Al8Cu3Ni2Co3 (Pmm2) | MACE-MPA-0 (machine-learned potential) | E_form -0.47 eV/atom
Al7Cu (P2/m), Pb replacing Al (site 2 of 5), substitution level 1/28 | GGA-PBEsol | density of states N(E) averaged over approximately E_F ± 0.4 eV 0.398 states/eV per atom
CrAsBr (P3m1), sheet, layer count 4 | rev-vdW-DF2 | net magnetization 0.68 μ_B/atom
inverse spinel magnesium orthostannate (Imma), In replacing Sn, substitution level 1/4 | LDA | theoretical width of the largest electronic gap close to E_F 2.465 eV | theoretical E_gap (HOMO-LUMO) 0.000 eV
ordered AlAs0.8Sb0.2 (Cm) | GGA-PBE | lattice parameter a 7.141 Å | lattice parameter b 4.124 Å | cell parameter along the c axis 17.01 Å
Sb2SeTe2 (C2/m), Cl replacing Te (6-fold site), substitution level 1/12 | PBE+D3(BJ) | substitution energy E_sub -0.43 eV
Heusler Pd2LiGe, neutral antisite Ge on the Pd sublattice, 32-atom supercell, referenced to the pure elements | PET-OMat-S (machine-learned potential) | formation energy E_f 1.25 eV
L10 PtNi (P4/mmm), (110) surface, 5.8-Å-thick slab | GGA-PBE | surface energy σ 2.05 J m⁻²
IrRuO4 (Cmmm), (010) surface, 12.6-Å-thick slab | r²SCAN | ⟨d_NN⟩ 1.945 Å | slab thickness between the outermost nuclei 12.04 Å | minimum atomic pair distance r_min 1.880 Å
CuCo (P63/mmc), (10-10) surface, 6.4-Å-thick slab | GGA-PBEsol | largest local spin magnetic moment μ_spin 1.679 μ_B
TiO2 (Pnma), (001) surface, 9.0 Å film | GGA-PBE | IP 6.56 eV; vs experiment: TiO2 (P42/mnm): ionisation energy = 7.36 eV (single crystal, (001) face, photoelectron spectroscopy)
Hf3S5Se (P3m1), neutral vacant Se site, 36-atom host supercell | PBE+D3(BJ) | mean outward NN displacement Δr around the defect 0.045 Å | maximum host-atom displacement Δr_max 0.046 Å